compound	symmetry	observed	functional	volume per atom [Å3/atom]
orthorhombic Pd6FeAl2	Fmmm, #69	-	DFT-r2SCAN	14
tetragonal Ba2Au2STeF2	P4mm, #99	-	DFT-HSE06	23
Co2Ga2Ge	P-3m1	-	MACE-MPA-0 (machine-learned potential)	14
NbO-type MoN	-	MoN (P63mc): volume 10.01 Å³/atom (diffraction)	SevenNet-0 (machine-learned potential)	12